DFT results

Calculations on Ga$_4$P$_3$N (space group Amm2, No. 38) with DFT (LDA) yield an atomic volume of 17 A^3/atom. With DFT-PBEsol, we obtain for monoclinic digallium triselenide (-2.25% biaxial strain in the (001) plane, other dimensions held) a total energy per atom referenced to zero strain of 7.860 meV per atom and a mean in-plane stress σ$_∥$ (positive = tensile) of -2.239 GPa. With GFN1-xTB (tight binding), we obtain for CuPt-ordered Ga$_2$PAs (+3% uniaxial strain along [0001], other dimensions held) a lowest optical phonon frequency at Γ (imaginary shown as negative) of 62.24 cm^-1. Calculations on In (space group I4/mmm) with DFT-PBE yield a D(E) averaged from about 0.2 eV below to about 0.2 eV above E$_F$ of 0.459 states/eV per atom and a mean Fermi velocity ⟨v$_F$⟩ of 14.38 10⁵ m/s. Calculations on an ultrathin sheet of ZnCdP$_2$S$_6$ (-1% biaxial strain in its plane) with DFT-PBE yield a hole effective mass m$_h$* harmonically averaged over directions of 0.679 mₑ, a total energy per atom referenced to zero strain of 2.018 meV per atom and an average in-plane stress (tensile positive) of -0.888 N/m. Calculations on LaTiY$_2$O$_6$ (space group P3m1, No. 156) with DFT-PBE yield a density of states at the Fermi energy of 0.251 states/eV per atom, a spin polarization near the Fermi level of 100 % and a largest local spin magnetic moment μ$_{spin}$ of 0.866 μB. With MEAM (force field), we obtain for Pt$_2$Al$_3$ (space group P-3m1, No. 164) (at 4 GPa) an atomic volume of 16 A^3/atom. Calculations on Fe$_2$Co$_3$Ni$_3$ (space group Pmmm, No. 47) with MEAM (force field) yield a lowest optical phonon frequency at Γ (imaginary shown as negative) of 144.1 cm^-1. Calculations on Ag$_2$ClBr (space group R-3m, No. 166) (+3% biaxial strain in the (0001) plane) with DFT-PBE (remark: doubtful) yield a mean clamped-ion dielectric constant of 5.425. Calculations on TaWSe$_2$Te$_2$ (space group P-6m2, No. 187) (-3% uniaxial strain along [1-100]) with LDA (VWN) yield a D(E) averaged from about 0.2 eV below to about 0.2 eV above E$_F$ of 0.551 states/eV per atom. Calculations on TaMoSe$_4$ (space group P-6m2, No. 187) with DFT (LDA) yield a D(E) averaged from about 0.2 eV below to about 0.2 eV above E$_F$ of 0.441 states/eV per atom. With DFT-PBEsol, we obtain for Pt$_2$Ni$_2$GeSi$_3$ (space group Pm, No. 6) (+0.8% biaxial strain in the (001) plane) a calculated energy band gap of 0.0 eV. With PET-OMat-S (machine-learned potential), we obtain for GaB$_3$N$_2$As$_2$ (space group P3m1, No. 156) (remark: doubtful: it includes the strain energy of another functional's geometry) a ΔH$_f$ of 0.5 eV atom⁻¹. With DFT (LDA), we obtain for TlGaSeTe (space group P-6m2, No. 187) an atomic volume of 29 A^3/atom. Calculations on Ni$_2$InSb (space group Pmma, No. 51) with r2SCAN+rVV10 yield a D(E) averaged from about 0.2 eV below to about 0.2 eV above E$_F$ of 0.431 states/eV per atom. With DFT-r2SCAN, we obtain for Sr2SnNbO6 (space group P4/mmm) an atomic volume of 13 A^3/atom. With PET-MAD-S 1.6+D3(BJ) (machine-learned potential), we obtain for In2GaP2Sb (space group P3m1) a ΔH$_f$ of -0.3 eV atom⁻¹. Calculations on BiVSi$_2$S$_2$ (space group P4mm, No. 99) with DFT-PBEsol (remark: doubtful: it includes the strain energy of another functional's geometry) yield a ΔH$_f$ of -0.2 eV atom⁻¹. With PBE+D3(BJ), we obtain for In$_2$GaSe$_2$S (space group Cm, No. 8) (+0.8% biaxial strain in the (100) plane) an a-axis length of 19.71 Å, a unit-cell parameter b of 3.915 Å, a lattice parameter c of 9.394 Å, a ρ$_{calc}$ of 5.021 g/cc, a mean nearest-neighbour (NN) spacing of 2.530 Å and a smallest first-neighbour distance of indium of 2.543 Å. Calculations on Ni$_2$TlSe$_2$ (space group I4/mmm, No. 139) with DFT-PBEsol yield an atomic volume of 19 A^3/atom. In experiments on Ni2TlSe2 (I4/mmm), the volume is 20.28 Å³/atom (diffraction). Calculations on Si$_5$C$_3$ (space group P-43m, No. 215) (-3% biaxial strain in the (001) plane) with non-SCC DFTB (tight binding) yield a lowest optical phonon frequency at Γ (imaginary shown as negative) of -347.5 cm^-1. Calculations on GaAlBN3 (space group P3m1) with mBJ yield a calculated min. direct gap of 4.202 eV. With PET-OMat-S (machine-learned potential), we obtain for tin antimonide (space group P6/mmm, No. 191) (at 6 GPa) (remark: without LO-TO splitting) a top zone-centre optical mode of 152 cm^-1. Calculations on In$_2$CeAs$_2$ (space group P-3m1, No. 164) (on the lattice of Li2CeAs2) with DFT-PBE yield a mean nearest-neighbour (NN) spacing of 2.774 Å and an average nearest-neighbor distance at the 7-coordinate In site of 2.930 Å. With DFT-PBE, we obtain for an ultrathin sheet of LuNbSe$_4$ an electron work function of 5.7 eV. With DFT (LDA), we obtain for Heusler FeCo$_2$Ge (space group Fm-3m, No. 225) a mean Fermi velocity ⟨v$_F$⟩ of 2.699 10⁵ m/s and a largest local spin magnetic moment μ$_{spin}$ of 2.873 μB. With revPBE, we obtain for 6H-carborundum (started as P63mc (form 1)) (remark: doubtful: it includes the strain energy of another functional's geometry) an energy relative to the P3m1 phase of -0.31 meV per atom. Calculations on tetragonal BaFe2As2 (space group I4/mmm) with MACE-MPA-0 (machine-learned potential) yield an atomic volume of 20 A^3/atom. As measured, BaFe2As2 (I4/mmm) has a volume of 20.43 Å³/atom (293 K, diffraction). With PET-MAD-S 1.6 (machine-learned potential), we obtain for GeSi$_3$ (space group Pmc2$_1$, No. 26) (+2.25% shear strain between [001] and [100]) a total energy per atom referenced to zero strain of 1.290 meV per atom and a τ$_{shear}$ of 0.936 GPa. With DFT-PBEsol, we obtain for trisodium arsenide (space group P6$_3$/mmc, No. 194) an atomic volume of 25 A^3/atom. Experiment gives Na3As (P63/mmc) a volume of 25.17 Å³/atom (diffraction). Calculations on cadmium(II) sulfide (space group P6$_3$mc, No. 186) (on the lattice of CdSe) with DFT-PBEsol yield an electron effective mass of 0.10 mₑ. Measurements on unstrained CdS (wurtzite, P63mc) find an electron mass of 0.21 m_e (300 K). Calculations on h-BN (space group P63/mmc) (+1.5% uniaxial strain along [1-100]) with rVV10 yield an a-axis length of 2.546 Å, a lattice parameter c of 6.662 Å, a ρ$_{calc}$ of 2.225 g/cc, a mean nearest-neighbour (NN) spacing of 1.459 Å, a smallest first-neighbour distance of boron of 1.459 Å and a longest B–neighbour distance in the first coordination sphere of 1.472 Å. Measurements on unstrained BN (graphite-like, P63/mmc) find a density of 2.25 g/cm³ (crystal specific gravity). Measurements on unstrained BN (hexagonal (h-BN), P63/mmc) find a = 2.5, c = 6.66 Å.